{"compound": "HgSSnTe", "space_group": "R3m", "method": "MACE-MPA-0 (machine-learned potential)", "heat of formation [eV atom⁻¹]": -0.19}
{"compound": "ordered Sn0.5Ge0.5S0.75Te0.25", "system": "atomically thin sheet", "method": "SCAN", "remark": "doubtful", "electron affinity χ [eV]": 4.37}
{"compound": "Pd2ScHg", "space_group": "Fm-3m", "system": "on the lattice of Pd2AuHg", "method": "LDA", "mean nearest-neighbour (NN) spacing [angstrom]": 2.751, "avg. NN distance at the Sc site (8 neighbors) [angstrom]": 2.751}
{"compound": "CrSe8Ta3", "system": "atomically thin sheet", "method": "GGA-PBE", "remark": "doubtful", "maximum atom-resolved spin moment [μ_B]": 1.862}
{"compound": "Al4Pt2W3", "space_group": "C222", "method": "MACE-MPA-0 (machine-learned potential)", "heat of formation [eV atom⁻¹]": -0.13}
{"compound": "monoclinic LiYO2", "space_group": "P21/c", "system": "-2.4% uniaxial strain along [010]", "method": "GGA-PBEsol", "volume per atom [Å3/atom]": 12.7, "experiment": "unstrained LiYO2 (P21/c): volume 12.87 Å³/atom (diffraction)"}
{"compound": "wurtzite MgS", "space_group": "P63mc", "system": "-1.6% biaxial strain in the (0001) plane", "method": "GGA-PBEsol", "remark": "without LO-TO splitting", "top zone-centre optical mode [1/cm]": 345, "experiment": "unstrained MgS (Fm-3m): highest zone-centre phonon 240 cm⁻¹ (infrared spectroscopy)"}
{"compound": "HfNbN2", "space_group": "P-6m2", "method": "GGA-PBEsol", "volume per atom [Å3/atom]": 11.0}